DFT results

1. KAlH₄ in Cmcm, #63: r2SCAN meta-GGA volume per atom 13.8 Å³ per atom; vs experiment: KAlH4 (I41/a): volume 15.62 Å³/atom (diffraction)
2. Hg₃Ge₃Si₅O₁₇ in P1, #1: r2SCAN meta-GGA ρ_calc 4.33 g/cm³, cohesive energy per atom 5.21 eV per atom
3. Cs3PtGe4 in Pmmn: r2SCAN+rVV10 E_f -0.33 eV per atom
4. W₂O₅Cl₂ in Fmm2, #42: HSE06 hybrid DFT calculated Eg 3.21 eV
5. CsCl-type CaTl in Pm3̄m, #221: r2SCAN+rVV10, from the Fermi surface ⟨ωp⟩ 6.85 eV
6. LiZrS₂ in P3̄m1, #164: DFT (PBEsol) volume per atom 17.1 Å³ per atom
7. Ce₂ZrO₆ in P3̄m1, #164: r2SCAN meta-GGA E_f -3.68 eV per atom
8. TaNbSn in Cmcm: r2SCAN meta-GGA volume per atom 18.9 Å³ per atom
9. ThRu3C in Pm-3m: r2SCAN, from the Fermi surface ⟨ωp⟩ 4.75 eV
10. K₂TiO₃ in Pna2₁, #33: HSE06 hybrid DFT calculated Eg 5.69 eV
11. AcZn₃N₃ in P6₃/m, #176: a calculation of effective masses (r2SCAN on HSE06's structure, without spin-orbit coupling) average hole effective mass 0.37 m_e, conduction-band density of states effective mass 0.22 m_e, lightest principal electron mass 0.17 m_e, electron effective mass in the heaviest direction 0.29 m_e, splitting between the lowest and next conduction bands at the conduction band minimum 0.99 eV, hole DOS mass 0.58 m_e
12. HfHgBi in P4/nmm, #129: DFT (PBEsol) logarithmic average phonon frequency ω_log 9.0 meV, λep⟨(ħω)²⟩ 24 meV²
13. Sr₄H₄I₃Br in P3m1, #156: r2SCAN+rVV10 magnetic moment per atom 0.00 Bohr magnetons per atom
14. Zr₄P₃Te₂ in R3̄m, #166, wavelength: 633, thickness: 10: r2SCAN+rVV10 lowest plasma energy Ep over electric-field directions 0.82 eV, R at 633 nm 42 %, Q_LSP (−ε′/ε″) at 633 nm 0.00, L* colour parameter 71, a* value 1, CIELAB b* -1
15. Sr2HgF6 in Immm: r2SCAN meta-GGA magnetic moment per atom 0.00 Bohr magnetons per atom
16. Ca₂Pd₂Ge in Fdd2, #43: r2SCAN meta-GGA volume per atom 21.4 Å³ per atom
17. CaTaO₃(OH) in Pc, #7: r2SCAN meta-GGA high-frequency dielectric constant ε∞ 3.98, lowest zone-center optical phonon frequency 108 cm⁻¹, highest phonon frequency at Γ with the non-analytical term correction 3361 cm⁻¹, average frequency ω_avg of the polar lattice vibrations 155 cm⁻¹
18. TlCl in Cmcm, #63: rev-vdW-DF2 ρ_calc 6.55 g/cm³, E_hull (compound itself excluded from the hull) -184 meV/atom; vs experiment: TlCl (CsCl type (B2), Pm-3m): density 7 g/cm³
19. K₄NaNb₃O₁₀ in Cm, #8: r2SCAN meta-GGA E_f -2.51 eV per atom
20. zinc-blende BN: HSE06 hybrid DFT calculated direct band gap 10.59 eV; vs experiment: BN (hexagonal layered, P63/mmc): smallest direct gap 6.36 eV (film, 300 K, photocurrent excitation spectroscopy)
21. CuGaGe2P4 in I-42m: r2SCAN meta-GGA volume per atom 19.4 Å³ per atom
22. LiPCl₆ in R3̄, #148: time-dependent LDA position of the main maximum of −Im(1/ε) in TD-DFT 22.5 eV
23. LiLuO₂ in P4̄2₁m, #113: r2SCAN meta-GGA magnetic moment per atom 0.00 Bohr magnetons per atom
24. SrTm₂UO₇ in Cmcm, #63: r2SCAN meta-GGA E_hull (compound itself excluded from the hull) 76 meV/atom
25. Na₂C₂O₄ in I4₁/amd, #141: DFT (PBEsol) magnetic moment per atom 0.00 Bohr magnetons per atom
26. LiBa2Mg2Sb3 in P63/mmc: r2SCAN+rVV10 volume per atom 31.9 Å³ per atom
27. SrNb₂O₆ in Pmc2₁, #26: r2SCAN meta-GGA E_f -3.09 eV per atom
28. defect chalcopyrite CdIn₂Se₄ in I4̄, #82: r2SCAN meta-GGA high-frequency dielectric constant ε∞ 6.72
29. AgScS2 in P3m1: r2SCAN+rVV10 pressure derivative of the average refractive index (dn/dP) 12.12 10⁻³ per GPa, maximum acousto-optic figure of merit M2 for longitudinal waves 17.38 10⁻¹⁵ s³/kg, largest Brillouin scattering figure of merit n⁷p²/ρv 1733 10⁻⁹ m² s/kg
30. LiMgGa in P-62m: DFT (PBE) ρ_calc 3.08 g/cm³, E_hull (compound itself excluded from the hull) 3 meV/atom, cohesive energy per atom 2.14 eV per atom, density of states at the Fermi level 0.31 per eV per atom
31. clinoenstatite-type MgGeO₃: r2SCAN+rVV10 volume per atom 10.8 Å³ per atom; vs experiment: volume 10.88 Å³/atom (293 K, diffraction)
32. MgPt₂Al₂ in P3̄m1, #164: DFT (PBEsol) line resistivity at 8 nm linewidth and 300 K (square cross-section) 21.6 micro-ohm cm